Computed values

## trigonal Ca2H3Br(11-20) surface (No. 164), slab thickness = 11.6 Å
BLYP results
IP: 3.17 eV

## CuInS2 (Pnma), (110) surface, 9.2 Å film
HSE06 results
IP: 6.34 eV
expt.: CuInS2 (I-42d): ionisation energy 5.05 eV

## tetragonal Nb2Rh(100) surface (No. 140), slab thickness = 9.3 Å
r2SCAN+SOC results
surface energy per unit area: 2.51 J/m²

## monoclinic ordered TaPtSi0.5Ge0.5 (No. 6)
r2SCAN results
bulk modulus K: 203 GPa

## orthorhombic ZnV2O6 (zinc metavanadate) (No. 38), neutral v_O defect (1-fold site), 36-site supercell
HSE06 results
calculated largest energy gap near the Fermi level: 1.746 eV
calculated E_gap (HOMO-LUMO): 1.074 eV
net spin magnetisation per cell: 2 Bohr magnetons
highest spin moment of any atom: 1.134 Bohr magnetons
expt.: undoped ZnV2O6 (C2/m): band gap 2.09 eV (powder, diffuse reflectance)

## MgSc2InN (P4/mmm), neutral In vacancy, 30-atom cell
WC results
near-Fermi-level density of states (DOS, window half-width ≈ 0.4 eV): 0.395 states/eV per atom

## Co2Cu5 (R-3m), (11-20) surface, 3.7 Å film
r2SCAN results
mean distance to the closest neighbouring atom: 2.389 Å
geometric slab thickness excluding atomic radii: 2.426 Å
shortest nearest-neighbor distance: 2.193 Å

## triclinic ordered Fe3Al0.5In1.5Si3 (No. 1)
PBEsol results
atomic volume: 13.2 Å³/atom

## tetragonal V4CrCo (No. 123)
r2SCAN results
unit-cell parameter a: 2.902 Å
unit-cell parameter c: 8.751 Å
mass density: 7.091 g cm⁻³
mean distance to the closest neighbouring atom: 2.501 Å
shortest nearest-neighbor distance: 2.499 Å

## trigonal HfI3 (hafnium(III) iodide) (No. 162), neutral I_i defect, 24-site supercell
HSE06+D3(BJ) results
calculated largest energy gap near the Fermi level: 0.230 eV
calculated E_gap (HOMO-LUMO): 0.000 eV

## rhombohedral Mg12PSe11 (No. 160)
LDA results
highest spin moment of any atom: 0.215 Bohr magnetons

## Ti6C5, slab cut parallel to the (110) plane, ~9 Å thick, outermost Ti replaced by Zr
r2SCAN results
near-Fermi-level density of states (DOS, window half-width ≈ 0.2 eV): 0.427 states/eV per atom

## monoclinic Bi2InS4I (No. 12), As_S defect (next to 1 Bi and 2 In), 1 of 24 replaced
r2SCAN+rVV10 results
remark: doubtful: it includes the strain energy of another functional's geometry
substitution energy E_sub: 2.25 eV

## RhPd3As8 (R-3), (0001) surface, 3.5 Å film
SevenNet-0 (machine-learned potential) results
surface energy per unit area: 0.59 J/m²

## hexagonal SrPt2Ge(10-10) surface (No. 194), slab thickness = 11.3 Å
WC results
remark: doubtful: it includes the strain energy of another functional's geometry
surface energy per unit area: 1.57 J/m²

## monoclinic La6SiGe2Se3 (No. 12), neutral V_Ge defect, 36-site supercell
r2SCAN results
average outward displacement of the defect's nearest neighbors: 0.065 Å
largest displacement magnitude among host-lattice atoms: 0.069 Å